ordered PtSn₀.₅Si₀.₅Se (space group R3), temperature: 900, bands: hse06, carriers: holes, doping: 19 | r2SCAN's bands fitted to HSE06's (with spin-orbit coupling) | HSE06+SOC band gap of the bands used 1.05 eV
Cs₄Rb₂O (space group I4/mmm) | r2SCAN meta-GGA | maximum local magnetic moment 0.02 μ_B | net magnetization 0.01 T | magnitude of the spin polarization at the Fermi level 32 %
ordered W₀.₅Mo₀.₅O₃ (space group R3) | r2SCAN+U | mean atomic volume 13.4 A^3/atom
ordered Mg₀.₅Cd₂.₅As₂ (space group Pmmn) | HSE06 hybrid DFT | calculated E_gap 0.34 eV
TaRe₃C₂ (space group P6̄m2) | r2SCAN meta-GGA | mean atomic volume 12.0 A^3/atom
Ba₃MoN₄ (space group P4̄2₁c), (101)-oriented surface | r2SCAN meta-GGA (remark: perhaps lowered by a distortion) | surface energy γ 0.72 J/m2
LBO (lithium triborate) | r2SCAN meta-GGA | mean atomic volume 8.9 A^3/atom [experiment: volume = 9.06 Å³/atom (298 K, diffraction)]
(C2H6)(CH4)(HCl)2(PBrF2) (space group P1), (100) surface | r2SCAN+rVV10 (remark: perhaps lowered by a distortion) | surface energy γ 0.08 J/m2
ScAl₁₃N₁₄ (space group P3) | DD-RSH-CAM | calculated E_gap 6.29 eV
La₂AcPo₃ (space group P3̄m1) | r2SCAN meta-GGA | magnetic moment 0.00 Bohr magnetons per atom
KAgGeS3 (space group Pc) | revTPSS | crystallographic density D_x 3.47 g cm⁻³
CdIn (space group Pm3̄m), wavelength: 633, thickness: 10 | PBEsol, from the optical spectrum | intraband plasma energy ħω_p 10.10 eV
LiHf₃N₄ (space group I4/mmm) | r2SCAN meta-GGA | enthalpy of formation -1.81 eV/atom
Mg₂ZnN₂ (space group Ibca) | r2SCAN meta-GGA | crystallographic density D_x 3.97 g cm⁻³ | formation energy with respect to competing phases 19 meV atom⁻¹ | cohesion energy 3.55 eV/atom
Nb₄C₃Cl₂ (space group P3̄m1) | r2SCAN+rVV10 | magnetic moment 0.00 Bohr magnetons per atom
AgCdAlTeSe2 (space group C2221) | r2SCAN meta-GGA | crystallographic density D_x 5.27 g cm⁻³ | formation energy with respect to competing phases 53 meV atom⁻¹ | cohesion energy 3.11 eV/atom
AlSCl (space group P2₁3) | r2SCAN meta-GGA | magnetic moment 0.00 Bohr magnetons per atom
YInO₂ (space group Cm) | r2SCAN meta-GGA | calculated E_gap 0.74 eV
Ag2CoFeO4 (space group R-3m) | r2SCAN+U | crystallographic density D_x 7.03 g cm⁻³ | formation energy with respect to competing phases 20 meV atom⁻¹
BiTe2 (space group P-3m1) | r2SCAN+D4 | calculated E_gap 0.00 eV
cinnabar-type HgSe (space group P3121) | r2SCAN meta-GGA | enthalpy of formation -0.26 eV/atom [experiment: HgSe (F-43m): formation enthalpy = -46 kJ/mol, or -0.24 eV/atom (298 K, thermochemical tables)]
hexagonal tungsten disilicide (space group P6₂22) | r2SCAN meta-GGA | shear modulus 166 GPa | Young's modulus (Y) 404 GPa [experiment: WSi2 (I4/mmm): shear modulus = 204 GPa, Young's modulus = 468 GPa]
SrO2 (space group Cmce), temperature: 600, bands: hse06, doping: 21 | Boltzmann transport with scattering in proportion to the density of states (r2SCAN's bands fitted to HSE06's, with spin-orbit coupling) | n-type Seebeck coefficient S (n = 10²¹ cm⁻³, T = 600 K, τ⁻¹ ∝ DOS) -238 uV/K | S (p-type, 10²¹ cm⁻³, 600 K, 1/τ ∝ DOS) 225 uV/K
OsBe (space group P6̄m2), (101̄3)-oriented surface | r2SCAN meta-GGA | surface energy γ 2.79 J/m2
La₁₂Sc₇Ga₁₂SbO₄₈ (space group R3̄) | r2SCAN meta-GGA | enthalpy of formation -3.13 eV/atom
Re₃CN (space group P3̄m1) | r2SCAN meta-GGA | enthalpy of formation 0.03 eV/atom
TiTa4Fe6Sb5 (space group I-4) | r2SCAN meta-GGA | shear modulus 91 GPa | Young's modulus (Y) 234 GPa
CoPtP3S (space group P21), no spin | r2SCAN meta-GGA | mean atomic volume 14.5 A^3/atom
NaInTe₂ (space group R3̄m) | HSE06 hybrid DFT | mean atomic volume 30.2 A^3/atom [experiment: NaInTe2 (I4/mcm): volume = 31.53 Å³/atom (diffraction)]
Rh₃B₂ (space group R3̄c) | r2SCAN, harmonic | r2SCAN wavenumber of the lowest Γ-point optical phonon (negative when imaginary) 105 cm-1 | max. phonon frequency at q = 0 (r2SCAN, without NAC) 621 cm-1 | min. cell-doubling phonon freq. (r2SCAN, imaginary as negative) 56 cm-1 | frequency of the leading phonon instability in r²SCAN (negative, 0 if no mode is unstable) 0 cm-1 | upper limit of the r2SCAN phonon spectrum 644 cm-1 | phonon DOS centroid (r2SCAN) 305 cm-1
tellurium dioxide (space group Fm3̄m) | r2SCAN meta-GGA | magnetic moment 0.00 Bohr magnetons per atom
zinc-blende BeSe (space group F-43m), carriers: holes | a thermal average over PBEsol's bands (fitted to HSE06's, with spin-orbit coupling) | hole conductivity effective mass (HSE06 bands) 0.567 m0